Computed values

[PET-OMat-S (machine-learned potential)] intermetallic Mo₃Ni (Pm3̄m), in the Fe₃Ni lattice: shear modulus (Hill average) = 200.8 GPa, Young's modulus (Hill average) = 552.0 GPa, elastic constant C11 = 842.3 GPa, elastic constant C12 = 675.9 GPa, elastic constant C44 = 357.1 GPa, Poisson's ratio (Hill average) = 0.374
[DFT (PBE)] MgAl₂As₂ (magnesium aluminum arsenide) (R3̄m): lattice constant a = 3.906 Å, lattice constant c = 24.89 Å, density = 3.457 g/cm³, mean distance to the nearest neighbour = 2.583 Å
[DFT (PBEsol)] geikielite (MgTiO₃), under an applied pressure of 9 GPa: volume = 10 Å³/atom; vs experiment: MgTiO3 (R-3) at ambient pressure: volume 10.25 Å³/atom (diffraction)
[DFT (PBEsol)] Mn₆SiSnC₂ (P4/mmm), under biaxial strain of +2.4% in the (001) plane: lattice constant a = 5.492 Å, lattice constant c = 3.727 Å, density = 7.394 g/cm³, mean distance to the nearest neighbour = 2.059 Å, shortest distance from Si to its first shell of neighbours = 2.615 Å, longest distance from Si to its first shell of neighbours = 2.746 Å
[DFT (PBEsol)] Li₃Ag₃NAs (P3m1): density = 6.156 g/cm³, mean distance to the nearest neighbour = 2.369 Å, lattice constant a = 4.251 Å, lattice constant c = 7.470 Å, mean distance from the N site to its 11 nearest neighbours = 2.599 Å
[revPBE] diamond-cubic Ge (Fd3̄m): density of states within about 0.2 eV of the Fermi level = 0.026 states/eV per atom
[hybrid DFT (HSE06)] hexagonal LaBr₃ (P6₃/m), under biaxial strain of -1.2% in the (0001) plane: computed smallest direct gap = 4.635 eV; vs experiment: unstrained LaBr3 (P63/m): band gap 5.3 eV
[DFT (PBE)] Ge₇Si₅ (C2) (remark: doubtful: it includes the strain energy of another functional's geometry): formation energy = 0.0 eV/atom
[DFT (PBE)] TaNb₃N₄ (tantalum niobium nitride) (Cmmm): volume = 11 Å³/atom
[DFT (PBEsol)] HfZrO₄ (hafnium zirconium oxide) (P2₁/m), (001) plane strained biaxially by +1.6%, remaining dimensions unchanged (remark: doubtful): hole mass (harmonic mean over directions) = 1.226 m_e
[EAM (force field)] Fe3Co2Pd5 (C2/m): volume = 13 Å³/atom
[DFT (r2SCAN)] Zr₂CB (P4/mmm): density of states within about 0.2 eV of the Fermi level = 0.350 states/eV per atom, mean Fermi velocity = 7.032 10⁵ m/s, shear modulus (Hill average) = 124.2 GPa, Young's modulus (Hill average) = 306.8 GPa, elastic constant C11 = 347.6 GPa, elastic constant C12 = 139.8 GPa
[MACE-MPA-0 (machine-learned potential)] In3GaP2As2 (P3m1): formation energy = -0.3 eV/atom
[AM05] Ti₈Si₇Ge (P2/m): density of states within about 0.4 eV of the Fermi level = 0.617 states/eV per atom
[r2SCAN+rVV10] CuFeI₄ (copper iron iodide) (Cm): net magnetic moment = 0.8 μB/atom
[PET-OMat-S+D3(BJ) (machine-learned potential)] Pb₂SiGeN₄ (P3m1): volume = 16 Å³/atom
[DFT (PBE)] La₂LuAl₃O₉ (lanthanum lutetium aluminum oxide) (Cmmm): computed smallest direct gap = 3.618 eV
[PBE+U] CoCrNiO₄ (cobalt chromium nickel oxide) (Imma): net magnetic moment = 0.1 μB/atom
[DFT (r2SCAN)] As₃N₅ (Imm2), under biaxial strain of +2.4% in the (100) plane: volume = 12 Å³/atom
[PET-OMat-S (machine-learned potential)] LiAgB₂Si₂ (P3̄m1): volume = 14 Å³/atom
[BLYP] intermetallic RhCu₅Al₂ (R3̄m): volume = 13 Å³/atom
[WC] Ge2STe (Cm): mean electron effective mass = 0.16 m_e
[vdW-DF-cx] ScNb₂VB₄ (scandium niobium vanadium boride) (P1), P1-type order, 50% pairs of dissimilar atoms (remark: doubtful: it includes the strain energy of another functional's geometry): formation energy = -0.7 eV/atom
[DFT (PBE)] Ta₂NbC₃ (tantalum niobium carbide) (Immm): formation energy = -0.6 eV/atom